formula; space group; system; method; remark; result; experiment
(10-1) ordered In0.25Al0.75N surface; No. 8; -; r2SCAN; -; surface energy 1.9 J/m²; -
antifluorite K2O; -; -; HSE06; -; calculated band gap 3.1 eV; -
Ca2MnF6; P-3m1; (0001) surface; r2SCAN+U; -; ionization potential 6.5 eV; -
(102) Sb1 Sc1 Te3 surface; No. 62; -; r2SCAN+rVV10; may be polar; surface energy 0.3 J/m²; -
ordered Cd0.75Zn0.25Te; No. 121; -; r2SCAN+rVV10; -; volume 33 Å³ per atom; -
SrCaMnO4; I4mm; (211) surface; r2SCAN; may be polar; surface energy 1.3 J/m²; -
brizziite (NaSbO3); -; -; r2SCAN+rVV10; -; volume 13 Å³ per atom; volume = 12.92 Å³/atom (diffraction)
Al2 La1 Pd2; No. 129; -; r2SCAN; -; net magnetic moment 0.0 μB per atom; -
Hf6NiAl2; P-62m; (11-21) surface, no spin; r2SCAN; -; surface energy 2.0 J/m²; -
(116) Fe2 Sc1 Si2 surface; No. 139; -; r2SCAN; -; surface energy 1.9 J/m²; -
stannite Ag2CdGeSe4; No. 121; -; r2SCAN+rVV10; -; formation energy -0.3 eV per atom; -
ordered Mg0.125Zn0.875Se; No. 216; -; HSE06; -; "calculated band gap with spin-orbit coupling 2.28 eV; density 4.91 g/cm³; energy above competing phases 8 meV/atom"; -